Calculated properties

HfO4V in #26; SevenNet-0 (machine-learned potential); lowest optical phonon at the zone centre (negative if imaginary) 24.10 cm⁻¹
ReTe2, 2D sheet; CHGNet 0.3.0 (machine-learned potential); lowest optical phonon at the zone centre (negative if imaginary) 90.91 cm⁻¹
wurtzite InSb; PBE+D3(BJ); lowest optical phonon at the zone centre (negative if imaginary) 26.37 cm⁻¹
Cs2PbF6 in Fm-3m; PET-MAD-S 1.6 (machine-learned potential); lowest optical phonon at the zone centre (negative if imaginary) 61.22 cm⁻¹
BaSi2 in #213, on the lattice of SrSi2; PET-OMat-S (machine-learned potential); lowest optical phonon at the zone centre (negative if imaginary) 62.36 cm⁻¹
GaAl2SbAs2 in I-4m2; DFT-LDA; lowest optical phonon at the zone centre (negative if imaginary) 65.26 cm⁻¹
ordered InSb0.75P0.25 in #215; DFT-LDA; lowest optical phonon at the zone centre (negative if imaginary) 41.07 cm⁻¹
NaLuS2 in R-3m, +3.6% shear strain between [1-100] and [11-20]; DFT (PBE); lowest optical phonon at the zone centre (negative if imaginary) 107.5 cm⁻¹
LuSc3Ga2Al2O12 in R3, -1.2% uniaxial strain along [0001]; DFT (PBE); lowest optical phonon at the zone centre (negative if imaginary) 115.7 cm⁻¹
MnFe4Ni5 in P2/m; MEAM (force field); lowest optical phonon at the zone centre (negative if imaginary) -50.48 cm⁻¹
ordered In0.5Ga0.5Sb in #156, -3% biaxial strain in the (0001) plane, other dimensions held; DFT (PBE); lowest optical phonon at the zone centre (negative if imaginary) 27.86 cm⁻¹
Mn2O8Sr3 in #166; PET-OMat-S (machine-learned potential); lowest optical phonon at the zone centre (negative if imaginary) -69.74 cm⁻¹
ordered Sn0.5Si0.5S2 in #115; SevenNet-l3i5+D3(BJ) (machine-learned potential); lowest optical phonon at the zone centre (negative if imaginary) 23.55 cm⁻¹
AgNO2 in #44, +2.4% uniaxial strain along [100]; r²SCAN+D3(BJ); lowest optical phonon at the zone centre (negative if imaginary) 41.62 cm⁻¹
ordered AlP0.8As0.2 in #44, -3% uniaxial strain along [100], other dimensions held; DFT (PBEsol); lowest optical phonon at the zone centre (negative if imaginary) 82.17 cm⁻¹
Co3Cu3Ni2 in #25; PET-OMat-S (machine-learned potential); lowest optical phonon at the zone centre (negative if imaginary) 64.53 cm⁻¹
cubic BaTiO3 in Pm-3m, -1.6% biaxial strain in the (001) plane; DFT (PBEsol); lowest optical phonon at the zone centre (negative if imaginary) -216.4 cm⁻¹
Mo4Se5Te3 in Pm; r²SCAN+D3(BJ)-ATM; lowest optical phonon at the zone centre (negative if imaginary) 22.14 cm⁻¹
Ge2PbSi in #115; PET-OMat-S (machine-learned potential); lowest optical phonon at the zone centre (negative if imaginary) 51.23 cm⁻¹
ordered CoGe0.25Si0.75 in #146, at 8 GPa; SevenNet-0 (machine-learned potential); lowest optical phonon at the zone centre (negative if imaginary) 160.9 cm⁻¹
HfIr3 in #221; r2SCAN meta-GGA; lowest optical phonon at the zone centre (negative if imaginary) 133.3 cm⁻¹
BCGe3Pt3 in #38; MACE-MPA-0 (machine-learned potential); lowest optical phonon at the zone centre (negative if imaginary) -96.69 cm⁻¹
Bi4PO4I in C2/m; SevenNet-0 (machine-learned potential); lowest optical phonon at the zone centre (negative if imaginary) -43.97 cm⁻¹
AgBrPSc in #160; MACE-MPA-0 (machine-learned potential); lowest optical phonon at the zone centre (negative if imaginary) 81.13 cm⁻¹
Cs4GaP4V in #23; SevenNet-0 (machine-learned potential); lowest optical phonon at the zone centre (negative if imaginary) 36.89 cm⁻¹
GeSi4Sn in #156, +1.5% uniaxial strain along [1-100], other dimensions held; GFN1-xTB (tight binding); lowest optical phonon at the zone centre (negative if imaginary) 44.03 cm⁻¹
wurtzite AlP, +1% biaxial strain in the (0001) plane; revPBE+D3(BJ); lowest optical phonon at the zone centre (negative if imaginary) 96.15 cm⁻¹; mean electronic relative permittivity 8.054; vs experimental value: unstrained AlP (F-43m): electronic permittivity 7.5 (300 K)
InAlO3 in R-3c, on the lattice of YAlO3; r2SCAN meta-GGA; lowest optical phonon at the zone centre (negative if imaginary) -135.2 cm⁻¹
Sb2Se2Te, 2D sheet; CHGNet 0.3.0 (machine-learned potential); lowest optical phonon at the zone centre (negative if imaginary) -47.59 cm⁻¹
alpha-PbO2-type O2Ti, +3% biaxial strain in the (010) plane, other dimensions held; DFT (PBE); lowest optical phonon at the zone centre (negative if imaginary) -95.17 cm⁻¹; mean electronic relative permittivity 7.655; long-wavelength refractive index (mean over directions) 2.767; vs experimental value: unstrained O2Ti (P42/mnm): electronic permittivity 6.34 (average over crystal directions); unstrained O2Ti (phase not stated): refractive index 2.7
CdS in #186; DFT (PBE); lowest optical phonon at the zone centre (negative if imaginary) 34.63 cm⁻¹
ordered InP0.2As0.8 in #160; DFT (PBEsol); lowest optical phonon at the zone centre (negative if imaginary) 31.39 cm⁻¹